DFT results

Compound  Symmetry  System  Method  Result  experiment
NaHg2GaS4  C2  -  GW (G0W0@HSE06)  calculated E_gap 2.14 eV  -
MoInO4  Cmmm, orthorhombic  -  HSEsol  magnetization M 0.17 μB/atom  -
ZrSi  Cmmm, orthorhombic  -  DFT-r2SCAN  mean atomic volume 18.3 Å^3/atom  ZrSi (Cmcm): volume 17.49 Å³/atom (diffraction)
HgMoO4  P2/c, monoclinic  -  DFT-r2SCAN  electron band mass 0.92 m₀  -
TiCo  Pm-3m, cubic  ε_[111] = -2.4%, uniaxial  WC  mean atomic volume 12.6 Å^3/atom  -
Ti3NbAl2N2  P3m1  -  DFT-PBEsol  mean atomic volume 13.1 Å^3/atom  -
CoNi4Ag3  P4mm  -1.5% biaxial strain in the (100) plane  DFT-r2SCAN  density of states N(E) averaged over approximately EF ± 0.2 eV 0.776 states/eV per atom; spin polarization ratio near the Fermi energy -62.93 %; maximum local spin moment 2.033 μB  -
La2Ir4GaSn3  P-4m2, tetragonal  -  r²SCAN+SOC  formation energy -0.68 eV per atom  -